First-principles data

At the PBEsol level, the barium strontium cobalt phosphide BaSrCo4P8 in #123 shows a density of states within about 0.4 eV of the Fermi level of 0.574 states/eV per atom.
According to EAM (force field), CoAu4Ni2Cu intermetallic in #99 has an elastic constant C44 of 66.71 GPa, a Poisson's ratio (Hill average) of 0.378, a longitudinal speed of sound in a polycrystal of 3.604 km/s, a transverse speed of sound in a polycrystal of 1.597 km/s and an elastic Debye temperature of 222.0 K.
According to LDA, PuTl3 intermetallic in #221 ((111) biaxial strain, ε∥ = +4.5%, ε⊥ = 0) has a net magnetic moment of 0.00 μB/atom.
According to r²SCAN+D3(BJ), TiSTe in P3m1 has a density of states within about 0.2 eV of the Fermi level of 0.377 states/eV per atom.
At the N12 level, Ca2ReRh3 intermetallic in #166 shows a density of states within about 0.4 eV of the Fermi level of 0.635 states/eV per atom.
At the LDA level, Cd2PtSn intermetallic in #36 (cell parameters taken from Mg2PtSn) shows a density of states within about 0.2 eV of the Fermi level of 0.371 states/eV per atom.
According to r²SCAN, B2 ScRh in #221 has a volume of 16.6 Å³/atom. As measured, it has a volume of 16.45 Å³/atom (diffraction).
According to PBEsol, the cadmium zinc sulfide CdZnS2 in #38 has a volume of 19.3 Å³/atom.
At the r²SCAN level, the magnesium cadmium zinc oxide MgCdZn2O4 in #160 (+1% [0001] uniaxial strain) shows a volume of 12.9 Å³/atom.
According to PET-OMat-S (machine-learned potential), SrPtAl2 intermetallic in #11 has an elastic Debye temperature of 270.2 K.
According to SevenNet-l3i5 (machine-learned potential), gamma′-TiCo3 has a bulk modulus of 141 GPa.
According to PBEsol, the calcium iron oxide Ca2FeO3 in #71 has a density of states within about 0.2 eV of the Fermi level of 0.499 states/eV per atom, a spin polarisation near the Fermi level of -77.69 % and a largest spin moment on one atom of 2.312 μB.
At the LDA level, MnCu5Sb in P4/mmm shows a formation energy of 0.21 eV/atom.
According to r²SCAN, the tantalum vanadium nitride Ta5V3N8 in #38 has a density of states within about 0.4 eV of the Fermi level of 0.229 states/eV per atom, a shear modulus (Hill average) of 226.3 GPa, a Young's modulus (Hill average) of 558.1 GPa, a Poisson's ratio (Hill average) of 0.233, a longitudinal speed of sound in a polycrystal of 7.278 km/s and a transverse speed of sound in a polycrystal of 4.293 km/s.
At the r²SCAN+rVV10 level, the hafnium iron silicide Hf2FeSi in #38 (remark: doubtful: it includes the strain energy of another functional's geometry) shows a formation energy of -0.46 eV/atom.
At the PET-MAD-S 1.6 (machine-learned potential) level, Pd4Ag2ZnGa in P4/mmm (on the lattice of Pd4Ag2ZnHg) shows a shear modulus (Hill average) of 35.88 GPa, a Young's modulus (Hill average) of 94.92 GPa, an elastic constant C11 of 130.7 GPa, an elastic constant C12 of 63.22 GPa, an elastic constant C13 of 75.63 GPa and an elastic constant C33 of 113.5 GPa.
According to HSE06+D3, krypton in #229 has a volume of 56.4 Å³/atom.
According to r²SCAN, Ge1 N2 Ti3 in #194 ((11-20) plane strained biaxially by -2.25%) has a strain normal to the (11-20) plane of 1.763 %.
According to rev-vdW-DF2, Mo1 O2 Si1 in #156 has a volume of 11.5 Å³/atom.
According to PBEsol, Fe6PtPd intermetallic in #225 has a bulk modulus of 178 GPa.
At the HSE06+D3 level, C2H4FNS in #2 (under 1 GPa) shows a volume of 10.6 Å³/atom.
At the r²SCAN+rVV10 level, Pt1 S3 Te1 Ti1 in #156 shows a formation energy of -0.93 eV/atom.
According to r²SCAN, Co8Ga intermetallic in #139 has a density of states within about 0.2 eV of the Fermi level of 0.624 states/eV per atom, a spin polarisation near the Fermi level of -60.21 % and a largest spin moment on one atom of 1.809 μB.
At the LAK level, Hf3Zr3GaBi2 intermetallic in #189 shows a density of states within about 0.2 eV of the Fermi level of 0.344 states/eV per atom.
At the TM level, the magnesium lead chloride Mg2PbCl6 in #162 ((0001) plane strained biaxially by -1.5%) shows a volume of 24.4 Å³/atom.
At the GLLB-SC level, the aluminum gallium nitride AlGa2N3 in #36 (-3% [001] uniaxial strain) shows a hole mass (harmonic mean over directions) of 0.607 m_e.
At the PBEsol level, the uranium iron germanide UFe2Ge2 in #139 (remark: doubtful) shows a volume of 15.0 Å³/atom.
According to HSE06, X2-yttrium orthosilicate in #15 ((010) plane strained biaxially by +1.5%) has a calculated band gap of 6.43 eV. Measurements on unstrained Y2SiO5 (C2/c) find an optical gap of 6.69 eV (8 K).
At the r²SCAN level, Ca3Zn intermetallic in #63 shows a density of states within about 0.2 eV of the Fermi level of 0.990 states/eV per atom.
According to r²SCAN, MoCo2Ti intermetallic in #139 (under 10 GPa) has a volume of 12.2 Å³/atom.
At the r²SCAN level, Ba2 Ge1 O6 Zr1 in #123 shows a mean electron effective mass of 0.39 m_e.
At the BLYP level, La5 O12 Si2 in #12 shows a density of states within about 0.4 eV of the Fermi level of 0.549 states/eV per atom.